According to PBEsol, HKSn (space group No. 11) has an E<sub>form</sub> of -0.22 eV/atom.
At the HSE06 level, In incorporated on the Al sublattice (In<sub>Al</sub>) in AlCuTe<sub>4</sub>Zn<sub>2</sub> (space group No. 121) (1 in 5) shows a unit-cell edge length a of 6.125 Å, a length of lattice vector c of 12.21 Å, an avg. dopant–NN distance (4 neighbors) of 2.789 Å and a volume change per atom of 1.022 %.
At the LDA level, CoGa<sub>2</sub>Zr(001) (space group No. 63) (9.5 Å film) (remark: doubtful: it includes the strain energy of another functional's geometry) shows a surface energy of 2.20 J/m².
At the HSE06 level, the (0001) surface of Fe4CoAl2 (space group R-3m) (11.5 Å film) shows a calculated VBM–CBM gap of 0.00 eV.
At the r²SCAN level, HfTiZn<sub>2</sub> (space group No. 225) shows a unit-cell edge length a of 6.411 Å.
At the AM05 level, a neutral In self-interstitial (In<sub>i</sub>) in Cl<sub>6</sub>HgInTl (space group No. 149) (27-atom cell) shows a net μ<sub>spin</sub> per cell of 1 μB and a largest local spin magnetic moment μ<sub>spin</sub> of 0.348 μB.
At the r²SCAN level, CuO (space group P42/mmc) shows a unit-cell edge length a of 2.895 Å and a length of lattice vector c of 5.124 Å.
At the PBEsol level, a neutral S vacancy in La5Pb3S (space group P63/mcm) (36-atom cell, from the pure elements) shows a formation energy of 4.67 eV.
At the LDA level, HgZn2SeTe2 (space group Cm) (remark: doubtful: it includes the strain energy of another functional's geometry) shows an E<sub>form</sub> of -0.33 eV/atom.
According to r²SCAN, Li2MnZrSe4 (space group P2/m) (remark: not the ground state) has a unit-cell edge length a of 6.683 Å, a unit-cell parameter b of 3.851 Å and a length of lattice vector c of 6.763 Å.
At the PBEsol level, CoNi<sub>2</sub>Sb (space group No. 123) shows an E<sub>form</sub> of -0.10 eV/atom.
According to PBEsol, a neutral B interstitial in Ti3FePd12 (space group P-6m2) (48-atom cell) has a mean density of states in a window of roughly ±0.4 eV centred on E<sub>F</sub> of 0.493 states/eV per atom, a spin polarization around the Fermi energy of -38.71 % and a largest local spin magnetic moment μ<sub>spin</sub> of 3.399 μB.
At the PET-OMAD-S (machine-learned potential) level, Ba12AlZn2 (space group I4/m) shows a cell volume per atom of 47.2 Å³/atom.
According to GAM, In incorporated on the Ge sublattice (In<sub>Ge</sub>) in AgBaGe<sub>2</sub>Mg (space group No. 119) (1 in 18) has a mean density of states in a window of roughly ±0.4 eV centred on E<sub>F</sub> of 0.335 states/eV per atom.
At the HSEsol level, Bi<sub>3</sub>Te<sub>4</sub> (space group No. 166) (remark: doubtful) shows a mean density of states in a window of roughly ±0.2 eV centred on E<sub>F</sub> of 0.415 states/eV per atom.
According to r²SCAN+D3(BJ), gamma′-gallium selenide (space group No. 166) has a bulk modulus of 31 GPa. As measured, GaSe (P-6m2) has a bulk modulus of 35.5 GPa (synchrotron X-ray diffraction in a diamond anvil cell).